Crystal, Space group, System, Functional, Calculated smallest valence-to-conduction band separation at the same k-point [eV], experiment
chalcopyrite AgAlS2, I-42d, on the r2SCAN structure, G0W0@HSE06, 3.72, band gap 3.13 eV (chalcopyrite)
PbVO5SeF, Pbca, r²SCAN-relaxed geometry, GLLB-SC, 3.88, -
CsCl-type CsBr, Pm-3m, -, LAK, 5.28, "band gap 7.3 eV (CsCl type, mostly low-temperature values)"
CdSb-type ZnSb, -, r²SCAN-relaxed geometry, evGW0, 0.92, -
Ti2Na2As2O, I4/mmm, -, B3LYP, 0.97, -
β-AgI, -, at the r2SCAN+rVV10 geometry, HSE06 hybrid DFT, 2.53, band gap 2.8 eV
Li2BeF4 (lithium beryllium fluoride), R-3, -, DFT (PBEsol), 7.74, -
scheelite YLiF4, -, -, HSEsol, 10.32, "band gap 10.3 eV (scheelite, single crystal)"
LiClO4, Pnma, -, HSE06+D3, 8.68, -
CaZn2P2 (calcium zinc phosphide), P-3m1, r²SCAN-relaxed geometry, an optimally tuned hybrid with spin-orbit coupling, 1.89, -
antifluorite Na2O, -, -, vdW-DF-cx, 2.01, -
2H-SnS2, P-3m1, on the r2SCAN+rVV10 structure, LC-ωPBE, 7.41, "smallest direct gap 2.88 eV (CdI2 type, single crystal, forbidden direct transitions, optical absorption)"